Calculated properties

Ga₂Si₂O₇ (C2/c, #15) by TPSS (remark: doubtful: it includes the strain energy of another functional's geometry) => ΔH_f -2.40 eV atom⁻¹
ScPb₂TaS₆ (Fm3̄m, #225) by MACE-MPA-0 (machine-learned potential) => ΔH_f -0.79 eV atom⁻¹
BaMgC₂O₆ (R3̄m, #166), geometry optimized from trigonal R32 by GGA-PBE => ΔH_f -2.19 eV atom⁻¹ [experiment: formation enthalpy = -2.437 eV/atom (powder, 298.15 K, temperature dependence of the solubility product)]
FeTeSe (Pmn2₁, #31) by PET-OMat-S (machine-learned potential) => ΔH_f -0.25 eV atom⁻¹